DFT results

We ran PBEsol+D3(BJ) on Cs6ZnSnS6 [Cm] and found that its average electron effective mass is 0.42 m_0. We ran r2SCAN meta-GGA on a 2D sheet of ordered W₀.₅Mo₀.₅S₂ (on the lattice of WMoSe4) and found that its conduction band minimum below the vacuum level is 4.90 eV. When CdZn5S6 [P3m1] (+3% biaxial strain in the (0001) plane, other dimensions held) is calculated with PBEsol+D3, the average electron effective mass is 0.14 m_0. We ran DFT (PBE) on 4H-silicon carbide (+4.5% biaxial strain in the (0001) plane) and found that its volume is 11.4 Å³/atom. Experiment gives unstrained SiC (R3m) a volume of 10.33 Å³/atom (diffraction). When HfNb₃O₈ [#65] (-0.8% uniaxial strain along [100]) is calculated with DFT (PBE), the calculated energy band gap is 0.00 eV. We ran r2SCAN meta-GGA on ordered In₀.₅Al₀.₅GaO₃ [#8] and found that its calculated energy band gap is 2.69 eV. We ran DFT (PBE) on BaPbHf2O6 [P4/mmm] (at 5 GPa) and found that its calculated energy band gap is 3.55 eV. When La₄HfZr₂O₁₂ [#148] (+2% uniaxial strain along [11-20], other dimensions held) is calculated with DFT (PBEsol), the nearest-neighbor distance averaged over all atoms is 2.142 Å, the shortest O–neighbor distance in the first coordination shell is 2.052 Å and the d_max from O to its first coordination shell is 2.457 Å. When a sheet of SnMgO2 is calculated with r2SCAN meta-GGA, the conduction band minimum below the vacuum level is 2.84 eV. We ran PBE+D3(BJ) on WTaSe₃Te [#156] (-1.6% uniaxial strain along [11-20]) and found that its lattice parameter a is 3.394 Å, its cell parameter along the c axis is 13.02 Å, its theoretical density is 9.427 g/cm3, its nearest-neighbor distance averaged over all atoms is 2.591 Å, its shortest Se–neighbor distance in the first coordination shell is 2.548 Å and its d_max from Se to its first coordination shell is 2.576 Å. We ran TPSS on pyrite-type silicon dioxide (at 8 GPa) and found that its calculated energy band gap is 4.64 eV. In experiments on SiO2 (quartz, P3121) at ambient pressure, the band gap is 9.0 eV (approximate). We ran HSE06@PBE on ordered Cd₀.₂Zn₀.₈S₀.₂Se₀.₈ [#44] and found that its calculated energy band gap is 2.03 eV. We ran DFT (PBEsol) on tetranickel nitride [#215] (-1% biaxial strain in the (001) plane) and found that its average DOS within approximately ±0.2 eV of the Fermi level is 0.889 states/eV per atom, its E_strained − E_unstrained is 0.244 meV per atom and its average in-plane normal stress (+ tensile, − compressive) is -0.338 GPa. When ThCr2Si2-type LaPd₂As₂ (+2% biaxial strain in the (001) plane) is calculated with DFT-LDA, the lattice parameter a is 4.331 Å, the cell parameter along the c axis is 10.04 Å, the theoretical density is 8.842 g/cm3, the nearest-neighbor distance averaged over all atoms is 2.657 Å, the shortest La–neighbor distance in the first coordination shell is 3.304 Å and the d_max from La to its first coordination shell is 3.316 Å. When NbGeC₂ [#156] (on the lattice of NbSiC2) is calculated with DFT (PBEsol), the average DOS within approximately ±0.4 eV of the Fermi level is 0.221 states/eV per atom. We ran DFT (PBE) on rock salt indium(III) nitride [#225] (on the lattice of HfN) and found that its calculated E_g (direct) is 1.936 eV. Experiment gives unstrained InN (P63mc) a band gap of 0.7 eV (300 K, direct). When V₆CN₅ [#10] (+2% biaxial strain in the (001) plane, other dimensions held) is calculated with r2SCAN meta-GGA, the nearest-neighbor distance averaged over all atoms is 2.056 Å, the shortest N–neighbor distance in the first coordination shell is 2.063 Å and the d_max from N to its first coordination shell is 2.156 Å. When Li₂AsTaO₆ [#146] is calculated with DFT (PBE) (remark: doubtful), the average electron effective mass is 0.91 m_0. We ran HSE06 hybrid DFT on a sheet of MoSeTe (remark: doubtful) and found that its conduction band minimum below the vacuum level is 3.19 eV. When spinel magnesium scandium sulfide is calculated with PET-MAD-S 1.6 (machine-learned potential), the E_f is -2.10 eV atom⁻¹. When ordered GaAs₀.₄Sb₀.₆ [#160] (+1% biaxial strain in the (0001) plane) is calculated with DFT (PBEsol), the out-of-plane strain ε_⊥ for the (0001) orientation is -0.515 %. When hexagonal close-packed palladium is calculated with PW91, the minimum optical phonon frequency ω_min at the Γ point (imaginary modes negative) is 63.29 cm⁻¹. When CsKTeCl₆ [#216] (+1% uniaxial strain along [110]) is calculated with DFT (PBE), the theoretical density is 2.876 g/cm3, the nearest-neighbor distance averaged over all atoms is 2.820 Å, the shortest Cl–neighbor distance in the first coordination shell is 2.561 Å, the d_max from Cl to its first coordination shell is 2.563 Å and the average transverse strain is -0.281 %. We ran GLLB-SC on ScGe2SbTe5 [P3m1] (+0.5% biaxial strain in the (0001) plane) and found that its calculated energy band gap is 0.69 eV. When bismuth ruthenate [#227] (+1% biaxial strain in the (001) plane, other dimensions held) is calculated with DFT-LDA, the nearest-neighbor distance averaged over all atoms is 2.042 Å, the shortest Bi–neighbor distance in the first coordination shell is 2.218 Å and the d_max from Bi to its first coordination shell is 2.218 Å. We ran PW91 on CsAgCl₂ [#164] and found that its E_f is -1.33 eV atom⁻¹. When Ta₂Nb₄C₃ [#12] (C2/m order with 44% unlike pairs) is calculated with DFT (PBE) (remark: doubtful: it includes the strain energy of another functional's geometry), the configurational energy relative to the ordered C2/m structure containing 50% unlike pairs is -0.874 meV per atom. When Sc₄Al₃N₇ [#166] (-1% biaxial strain in the (0001) plane) is calculated with MACE-MPA-0+D3(BJ) (machine-learned potential), the volume is 9.8 Å³/atom. We ran PBE+D3(BJ) on NbWS₄ [#8] (+1.6% uniaxial strain along [001]) and found that its volume is 18.0 Å³/atom. We ran DFT (PBE) on Li₃V₃NbO₈ [#166] (remark: not the ground state) and found that its E_f is -2.26 eV atom⁻¹. We ran r2SCAN meta-GGA on ordered AlP₀.₇₅As₀.₂₅ [#8] (+3.6% biaxial strain in the (001) plane) and found that its calculated E_g (direct) is 1.761 eV. When titanium(IV) sulfide [#164] (on the lattice of ZrS2) is calculated with PBE+D3(BJ), the nearest-neighbor distance averaged over all atoms is 2.480 Å and the mean bond length between the Ti site and its 6 nearest neighbours is 2.480 Å.